We ran r²SCAN+rVV10 on C2H2Cl4 (No. 14) (at 2 GPa) and found that its mean atomic volume is 15.5 Å^3/atom.
When Ag3VSe4 (No. 215) is calculated with SevenNet-l3i5 (machine-learned potential), the mean atomic volume is 30.8 Å^3/atom.
When Ni7AuSn8 (No. 164) is calculated with SevenNet-0 (machine-learned potential), the mean atomic volume is 18.2 Å^3/atom.
We ran DFT (r2SCAN) on LiNbCoAl (No. 216) (uniaxial strain ε = -2.4% along [110]) and found that its mean atomic volume is 12.8 Å^3/atom.
We ran SOGGA on CaPt2GaSn (P4/nmm) and found that its mean atomic volume is 19.8 Å^3/atom.
We ran MACE-MPA-0 (machine-learned potential) on Sr3AsClBr2 (No. 123) (+1% (001) biaxial strain) and found that its mean atomic volume is 35.5 Å^3/atom.
We ran CHGNet 0.3.0+D3(BJ) (machine-learned potential) on C8H5ClN4 (No. 2) (remark: doubtful: it relaxed to a cell whose proportions differ from the given one's by over 8%) and found that its mean atomic volume is 11.1 Å^3/atom. As measured, C8H5ClN4 (P-1) has a volume of 11.48 Å³/atom (187 K, diffraction).
We ran DFT-PBEsol on LaPtAuIn2 (P4/nmm) and found that its mean atomic volume is 22.8 Å^3/atom.
When Ta4MoIr3 (No. 139) is calculated with DFT (r2SCAN), the mean atomic volume is 16.3 Å^3/atom.
When C8H18N2Te4 (No. 12) is calculated with r²SCAN+D3(BJ)-ATM, the mean atomic volume is 14.3 Å^3/atom.
When bcc Fe is calculated with DFT (r2SCAN), the mean atomic volume is 11.7 Å^3/atom. When it is measured, the volume is 11.78 Å³/atom (298 K, diffraction).
When AgPt7 (R-3m) (at 5 GPa) is calculated with DFT-PBEsol, the mean atomic volume is 14.9 Å^3/atom.
We ran MACE-MPA-0 (machine-learned potential) on Sr3V2O8 (No. 12) and found that its mean atomic volume is 14.7 Å^3/atom. Experimentally, Sr3V2O8 (R-3m) has a volume of 14.10 Å³/atom (diffraction).
When Mg3Cd2BeSe6 (P3m1) is calculated with PET-OMat-S (machine-learned potential), the mean atomic volume is 26.4 Å^3/atom.
We ran rigid-ion Morse (force field) on Rh2O3(II)-type Fe2O3 (No. 60) (-1.5% (100) biaxial strain) and found that its mean atomic volume is 9.1 Å^3/atom. Experimentally, unstrained Fe2O3 (R-3c) has a volume of 10.06 Å³/atom (diffraction).
When Sr2CaPBi (P4/mmm) (at 3 GPa) is calculated with DFT-PBEsol, the mean atomic volume is 32.4 Å^3/atom.
We ran DFT (r2SCAN) on RuPt6Ag3 (No. 156) and found that its mean atomic volume is 15.6 Å^3/atom.
We ran PET-OMat-S (machine-learned potential) on FePt2Pd6 (No. 12) and found that its mean atomic volume is 15.0 Å^3/atom.
When Fe5In (No. 65) is calculated with hybrid DFT (HSE06), the mean atomic volume is 14.0 Å^3/atom.
When CuAg3Hg2Si2S8 (P1) (at 1.5 GPa) is calculated with DFT (r2SCAN), the mean atomic volume is 21.1 Å^3/atom.
When Ba3Sr5Mg (No. 44) (+1.5% (010) biaxial strain) is calculated with PET-OMat-S (machine-learned potential), the mean atomic volume is 53.6 Å^3/atom.
We ran PET-OMat-S (machine-learned potential) on CeCo3B2 (No. 191) and found that its mean atomic volume is 11.1 Å^3/atom. As measured, it has a volume of 11.23 Å³/atom (diffraction).
When Ca2LiGe3Al4 (No. 115) is calculated with DFT-PBEsol, the mean atomic volume is 19.7 Å^3/atom.
We ran GFN1-xTB (tight binding) on TaNb11 (Immm) and found that its mean atomic volume is 18.8 Å^3/atom.